{"formula": "La3ScO", "sg": "Pm-3m", "xc": "LDA", "mean atomic volume [Å3/atom]": 25}
{"formula": "niobium tungsten vanadium carbide (Nb2WVC4)", "sg": "P3m1, No. 156", "xc": "r2SCAN", "crystal density [g/cm3]": 9.080, "mean NN distance [Å]": 2.188, "length of lattice vector a [Å]": 2.970, "lattice constant c [Å]": 11.22, "average V-site bond length (6 nearest neighbors) [Å]": 2.151}
{"formula": "Cs2SeI4", "sg": "I4/mmm, No. 139", "xc": "r2SCAN", "mean atomic volume [Å3/atom]": 53}
{"formula": "MgZn5O6", "sg": "P-3m1", "case": "+1% uniaxial strain along [0001]", "xc": "mBEEF", "mean atomic volume [Å3/atom]": 10}
{"formula": "Pd2TlRbCs2S4", "sg": "Cm, No. 8", "xc": "PBEsol", "computed Eg^dir [eV]": 1.278}
{"formula": "intermetallic TaRh2Al", "sg": "P4/mmm, No. 123", "xc": "optB88-vdW", "mean density of states in a window of roughly ±0.4 eV centred on EF [states/eV per atom]": 0.534}
{"formula": "Mn2As3P5", "sg": "P1, No. 1", "xc": "r2SCAN", "largest normal-mode wavenumber at the simulation cell's Brillouin-zone center [cm⁻¹]": 462.8, "mixing energy relative to MnP4 and MnAs4 in the P-1 structure [meV per atom]": 55.98}
{"formula": "VLi3S3Se", "sg": "R3m, No. 160", "xc": "MACE-MPA-0 (machine-learned potential)", "incompressibility [GPa]": 12}
{"formula": "TiZrN2O", "sg": "C2/m, No. 12", "xc": "LDA", "computed bandgap energy [eV]": 0.6}
{"formula": "actinium potassium selenide (AcKSe2)", "sg": "R-3m, No. 166", "case": "-2% equibiaxial strain in (0001)", "xc": "r2SCAN", "mean atomic volume [Å3/atom]": 34}
{"formula": "intermetallic CuAl6", "sg": "C2/m, No. 12", "xc": "EAM (force field)", "mean atomic volume [Å3/atom]": 16}
{"formula": "delafossite ScCuO2", "sg": "R-3m", "case": "-2.4% uniaxial strain along [1-100]", "xc": "HSE06", "computed Eg^dir [eV]": 3.619, "lab value": "unstrained ScCuO2 (3-layer polytype, R-3m): optical gap 3.88 eV (powder, UV-vis absorption spectra)"}
{"formula": "calcium gold arsenide (CaAuAs)", "sg": "P-6m2, No. 187", "xc": "RPA@r2SCAN", "remark": "doubtful: it includes the strain energy of another functional's geometry", "formation energy per atom [eV/atom]": -0.8}
{"formula": "La3O2S", "sg": "P-3m1, No. 164", "xc": "MACE-MPA-0 (machine-learned potential)", "incompressibility [GPa]": 100}
{"formula": "ZnN", "sg": "F-43m", "xc": "RPA@r2SCAN", "formation energy per atom [eV/atom]": 0.7}
{"formula": "BiSb3SeTe5", "sg": "R3m, No. 160", "xc": "rVV10", "remark": "without LO-TO splitting", "highest phonon wavenumber at q = 0 (without LO–TO splitting) [cm⁻¹]": 160}
{"formula": "gallium aluminum nitride (GaAlN2)", "sg": "R-3m, No. 166", "case": "pressurized to 6 GPa", "xc": "r2SCAN", "relative volume change [%]": -2.180}
{"formula": "Mn3Si (trimanganese silicide)", "sg": "Pm-3m, No. 221", "xc": "HISS", "net magnetic moment μ [Bohr magnetons per atom]": 3.3}
{"formula": "MoWAu10", "sg": "C2/m", "xc": "PBEsol", "incompressibility [GPa]": 182}
{"formula": "AlAsSiSe", "sg": "P3m1", "case": "+1% uniaxial strain along [11-20]", "xc": "optB88-vdW", "energy difference ΔE with respect to the unstrained lattice [meV per atom]": 0.756, "σ_uniaxial (tensile > 0) [GPa]": 0.977}
{"formula": "TiAsPS6", "sg": "R3, No. 146", "xc": "r2SCAN+D3(BJ)-ATM", "formation energy per atom [eV/atom]": -0.6}
{"formula": "strontium titanium niobium oxide (SrTiNb2O8)", "sg": "C2/m, No. 12", "xc": "r2SCAN", "lowest optical-branch frequency at the BZ center (negative for an imaginary mode) [cm⁻¹]": 57.12}
{"formula": "intermetallic MoNi2Al", "sg": "P4/mmm, No. 123", "xc": "r2SCAN", "length of lattice vector a [Å]": 2.675, "lattice constant c [Å]": 6.858, "crystal density [g/cm3]": 8.135, "mean NN distance [Å]": 2.505}
{"formula": "zinc hafnium oxide (Zn2HfO4)", "sg": "Imma, No. 74", "xc": "PET-MAD-S 1.6 (machine-learned potential)", "remark": "without LO-TO splitting", "highest phonon wavenumber at q = 0 (without LO–TO splitting) [cm⁻¹]": 682}
{"formula": "SnSi7", "sg": "R3m", "xc": "PBEsol", "mean atomic volume [Å3/atom]": 22}
{"formula": "intermetallic Ca3La2", "sg": "C2/m, No. 12", "xc": "HSE06", "mean atomic volume [Å3/atom]": 42}
{"formula": "intermetallic MgIr3", "sg": "Imm2, No. 44", "case": "pressurized to 12 GPa", "xc": "PBEsol", "lowest optical-branch frequency at the BZ center (negative for an imaginary mode) [cm⁻¹]": 125.9}
{"formula": "In2ZnO2Se2", "sg": "C2, No. 5", "xc": "HSE06", "computed Eg^dir [eV]": 0.818}
{"formula": "Al2Ga2PAs3", "sg": "Fmm2, No. 42", "case": "-1.5% equibiaxial strain in (001)", "xc": "B1WC", "computed Eg^dir [eV]": 2.177}
{"formula": "copper tin gallium oxide (CuSn2GaO4)", "sg": "C2/m, No. 12", "case": "uniaxial [001] strain of +1%", "xc": "HSE12s", "remark": "without LO-TO splitting", "highest phonon wavenumber at q = 0 (without LO–TO splitting) [cm⁻¹]": 666}
{"formula": "intermetallic BaAu2InSn", "sg": "I-4m2, No. 119", "xc": "HSE06", "formation energy per atom [eV/atom]": -0.6}
{"formula": "Bi2Au3La3SbH3", "sg": "R3, No. 146", "xc": "r2SCAN", "mean atomic volume [Å3/atom]": 22}